{"formula": "Li₂AgAl", "sg": "F4̄3m, cubic", "xc": "DFT-PBEsol", "bulk modulus [GPa]": 56}
{"formula": "TaWN", "sg": "P3m1, trigonal", "xc": "DFT-PBEsol", "bulk modulus [GPa]": 316}
{"formula": "W₃Mo", "sg": "P4/mmm, tetragonal", "xc": "CHGNet 0.3.0 (machine-learned potential)", "bulk modulus [GPa]": 310}
{"formula": "Ta₃W₃Al₂", "sg": "R32, rhombohedral", "xc": "DFT-PBEsol", "bulk modulus [GPa]": 225}
{"formula": "NiAs-type vanadium phosphide", "xc": "DFT-PBEsol", "bulk modulus [GPa]": 187}
{"formula": "rocksalt thallium bromide", "experimental value": "TlBr (Pm-3m): bulk modulus = 22.5 GPa", "xc": "DFT-PBE", "bulk modulus [GPa]": 16}
{"formula": "cubic scandium nitride", "experimental value": "bulk modulus = 221 GPa (powder, synchrotron XRD in a diamond anvil cell to 53.9 GPa)", "xc": "DFT-r2SCAN", "bulk modulus [GPa]": 214}
{"formula": "magnesium oxide", "experimental value": "bulk modulus = 160 GPa (cubic)", "xc": "DFT-PBEsol", "bulk modulus [GPa]": 158}
{"formula": "Nb₄Fe₃RuSb₄", "sg": "P4̄3m, cubic", "xc": "DFT-PBEsol", "bulk modulus [GPa]": 184}
{"formula": "antifluorite potassium sulfide", "case": "at p = 2 GPa", "xc": "DFT-PBEsol", "bulk modulus [GPa]": 29}
{"formula": "otavite (cadmium carbonate)", "sg": "R3̄c, rhombohedral", "experimental value": "bulk modulus = 97 GPa", "xc": "DFT-PBEsol", "bulk modulus [GPa]": 103}
{"formula": "Mg₄AgPd₃Sb₄", "sg": "P4̄3m, cubic", "xc": "PET-OMAD-S (machine-learned potential)", "bulk modulus [GPa]": 78}